First-principles data

When YAgSSe (Cmm2) (+1.5% uniaxial strain along [010]) is calculated with r2SCAN+D3(BJ)-ATM (remark: without LO-TO splitting), the highest optical phonon frequency at Γ is 306 cm⁻¹.
We ran SevenNet-l3i5+D3(BJ) (machine-learned potential) on magnesium selenate (MgSeO4) (I-4, No. 82) (-0.75% biaxial strain in the (001) plane) and found that its cell volume per atom is 18.1 Å³/atom.
When RaCaSe2 (R-3m) is calculated with DFT (PBEsol), the conduction-band effective mass is 0.40 m_e.
When ZnCd3S2Te2 (P3m1, No. 156) (at 1.5 GPa) is calculated with HSE06 hybrid DFT (remark: without LO-TO splitting), the highest optical phonon frequency at Γ is 316 cm⁻¹.
We ran PET-OMat-S (machine-learned potential) on Au9VNb2 (P-3m1, No. 164) and found that its formation enthalpy is 0.14 eV/atom.
We ran r2SCAN meta-GGA on β-iron monoboride and found that its density of states N(E) averaged over approximately E_F ± 0.2 eV is 0.525 states/eV per atom, its spin polarisation in the vicinity of the Fermi level is -44.91 % and its maximum site-projected spin moment is 2.176 μ_B. As measured, it has an ordered moment of 1.1 μB (for Fe, 4 K, magnetisation).
We ran PBEsol+SOC on EuLaPo2 (P4/mmm, No. 123) (+0.75% shear strain between [001] and [100]) and found that its net magnetic moment μ is 1.75 μB/atom.
When TiMnRhGe (F-43m) (on the lattice of TiMnRhSn) is calculated with DFT (PBEsol), the net magnetic moment μ is 0.00 μB/atom.
When HgCd3SeTe3 (R3m, No. 160) is calculated with HISS, the cell volume per atom is 33.1 Å³/atom.
When CaK2I3Br (Cm, No. 8) is calculated with optB86b-vdW (remark: doubtful: it includes the strain energy of another functional's geometry), the formation enthalpy is -1.94 eV/atom.
When ZnPt2Mo (P4/mmm, No. 123) is calculated with PET-OMat-S (machine-learned potential), the elastic modulus C44 is 92.76 GPa, the Poisson's ratio (Voigt–Reuss–Hill average) is 0.315, the longitudinal wave speed c_L in a polycrystal is 4.587 km s⁻¹, the aggregate shear-wave velocity V_S is 2.383 km s⁻¹ and the Debye temperature derived from elastic moduli is 321.7 K.
We ran DFT-LDA on phosphorus (P) (P2/m, No. 10) (+1% uniaxial strain along [010]) and found that its density of states N(E) averaged over approximately E_F ± 0.2 eV is 0.042 states/eV per atom.
We ran DFT (PBEsol) on CdZn3Se3Te (R3m) and found that its min. optical phonon freq. at Γ (imag. as negative) is 30.45 cm⁻¹.
We ran r2SCAN+rVV10 on Y2IrSi2 (P4/mbm) and found that its formation enthalpy is -1.05 eV/atom.
We ran PET-MAD-S 1.6 (machine-learned potential) on V2ZrC2 (Immm, No. 71) and found that its B_0 is 177 GPa.
We ran PET-OMat-S (machine-learned potential) on Pb3Sn2SeTe4 (R-3m) (-0.8% biaxial strain in the (11-20) plane) (remark: without LO-TO splitting) and found that its highest optical phonon frequency at Γ is 139 cm⁻¹.
We ran RPA@r2SCAN on HgW3 (Pm-3n, No. 223) (remark: doubtful: it includes the strain energy of another functional's geometry) and found that its formation enthalpy is 0.59 eV/atom.
When Al3InAsP3 (R3m, No. 160) is calculated with HSE06 hybrid DFT, the calculated E_g^dir is 2.642 eV.
We ran DFT (PBEsol) on BiAlCsH (P3m1, No. 156) and found that its Debye temperature derived from elastic moduli is 178.0 K.
When AuCsSe2O8 (P-1, No. 2) is calculated with WC (remark: doubtful: it includes the strain energy of another functional's geometry), the formation enthalpy is -0.70 eV/atom.
We ran r2SCAN meta-GGA on Nb2Ta3 (C2/m) (on the lattice of Nb2Mo3) (remark: without LO-TO splitting) and found that its highest optical phonon frequency at Γ is 211 cm⁻¹.
We ran HISS on AlTe (C2/m) and found that its calculated energy gap is 0.00 eV.
We ran r2SCAN meta-GGA on Ca4AsSeSCl (I-4m2, No. 119) (+1% uniaxial strain along [100]) and found that its calculated energy gap is 1.77 eV.
When lanthanum orthoantimonate (LaSbO4) (I4_1/a, No. 88) is calculated with DFT (PBEsol), the B_0 is 121 GPa.
When Co2NiAl3 (P4/mmm) is calculated with MACE-MPA-0 (machine-learned potential), the formation enthalpy is -0.62 eV/atom.
We ran GW (G0W0 from HSE06) on Al3GaN2P2 (Pm, No. 6) and found that its calculated energy gap is 2.05 eV.
When CuRuNbHf (Pmmm, No. 47) is calculated with DFT (PBEsol), the density of states N(E) averaged over approximately E_F ± 0.2 eV is 0.610 states/eV per atom, the mean Fermi velocity ⟨v_F⟩ is 4.600 10⁵ m/s, the G_VRH is 51.61 GPa, the modulus of elasticity (Hill average) is 142.4 GPa, the unscreened plasma energy averaged over polarisation directions is 5.052 eV and the bulk resistivity × MFP, directional mean is 10.36 10⁻¹⁶ Ω m².
We ran DFT (PBEsol) on ZnCdMg2Te4 (Pmm2, No. 25) and found that its calculated energy gap is 1.46 eV.
We ran r2SCAN meta-GGA on GaAlAsSb (R3m, No. 160) and found that its cell volume per atom is 26.1 Å³/atom.
When α-PtTi (-2% biaxial strain in the (001) plane) is calculated with HSE06 hybrid DFT (remark: without LO-TO splitting), the highest optical phonon frequency at Γ is 286 cm⁻¹.
When titanium disulfide (TiS2) (I4/m, No. 87) is calculated with r2SCAN meta-GGA, the min. optical phonon freq. at Γ (imag. as negative) is 79.53 cm⁻¹, the lattice thermal conductivity at 300 K, averaged over x, y and z is 5.445 W/m-K, the lattice contribution to the thermal conductivity normal to the c axis at 300 K is 3.631 W/m-K, the c-axis lattice thermal conductivity at 300 K is 9.073 W/m-K and the κ_l,avg (300 K, no isotope scattering) is 5.465 W/m-K. When TiS2 (P-3m1) is measured, the thermal conductivity is 4.3 W/(m K) (single crystal, 300 K, total, Ti self-intercalated crystal), the thermal conductivity is 6.35 W/(m K) (single crystal, in the basal plane, 300 K, less the electrons' part) and the thermal conductivity is 4.2 W/(m K) (single crystal, along c, 300 K, lattice part, near-stoichiometric, out-of-plane).
When m-gallium telluride (+4.5% uniaxial strain along [010]) is calculated with r2SCAN+D3(BJ), the min. optical phonon freq. at Γ (imag. as negative) is 40.16 cm⁻¹.